Calculated properties

compound	symmetry	case	method	remark	result	measured
AgInPt3O8	R3m	neutral O monovacancy (site 4 of 4), simulation box of 26 atoms	PBEsol	-	mean outward displacement of first-shell atoms from the defect site -0.184 Å; maximum host-atom displacement 0.742 Å	-
Cr3TaCN3(11-20) slab	P3m1	slab thickness = 6.9 Å	PBEsol	doubtful	mean nearest-neighbour distance 1.918 Å; extent of the slab's atomic coordinates along the surface normal 5.824 Å; shortest nearest-neighbor distance 1.827 Å	-
Ti2CrN3	Immm	-	PET-OMat-S (machine-learned potential)	-	bulk modulus 241 GPa	-
ordered In0.75Ga0.25Bi(001) slab	I-42m	slab thickness = 14.7 Å	r²SCAN+D3(BJ)	doubtful: it includes the strain energy of another functional's geometry	surface formation energy 0.28 J/m^2	-
TiSnO4(100) slab	I-4m2	slab thickness = 5.8 Å	PBEsol	-	mean nearest-neighbour distance 1.917 Å; extent of the slab's atomic coordinates along the surface normal 5.097 Å; shortest nearest-neighbor distance 1.769 Å	-
zinc-blende ZnS	F-43m	(110) surface, 9.5 Å film	PBE0@PBE	-	electron affinity 2.89 eV	electron affinity = 3.8 eV ((110) face, photoemission ionisation energy minus band gap)
HfSiC2(11-20) slab	P3m1	slab thickness = 5.0 Å	HSE06@PBE	-	computed smallest direct gap 1.351 eV	-
RhTe2(100) slab	Pnnm	slab thickness = 5.4 Å	PBE	doubtful: it includes the strain energy of another functional's geometry	surface formation energy 0.85 J/m^2	-